DFT results

tetragonal GeSc2Te4 in I-4m2, tetragonal | PBEsol | volume 28.0 Å³/atom
cubic BaWO3 in Pm-3m, cubic | PET-OMAD-S (machine-learned potential) | volume 13.1 Å³/atom
hexagonal InS in P63/mmc, hexagonal | PBE+D3(BJ) | volume 26.4 Å³/atom; vs lab value: InS (Pnnm): volume 23.29 Å³/atom (diffraction)
monoclinic Fe3Se4 in C2/m, monoclinic, -1.6% biaxial strain in the (010) plane | CHGNet 0.3.0 (machine-learned potential) | volume 16.2 Å³/atom; vs lab value: unstrained Fe3Se4 (C2/m): volume 17.70 Å³/atom (diffraction)
2H-WTe2, -1.5% biaxial strain in the (0001) plane | vdW-DF2 | volume 29.1 Å³/atom
WSe3 in Pm-3m | PET-MAD-S 1.6 (machine-learned potential) | volume 29.2 Å³/atom
orthorhombic GeO2 in Pccn, orthorhombic, +1.5% biaxial strain in the (001) plane | PET-OMAD-S+D3(BJ) (machine-learned potential) | volume 16.0 Å³/atom; vs lab value: unstrained GeO2 (P42/mnm): volume 9.21 Å³/atom (diffraction)
tetragonal IrO2 in P42/mnm, tetragonal, -2.25% biaxial strain in the (001) plane | PBEsol | volume 10.3 Å³/atom; vs lab value: unstrained IrO2 (P42/mnm): volume 10.68 Å³/atom (diffraction)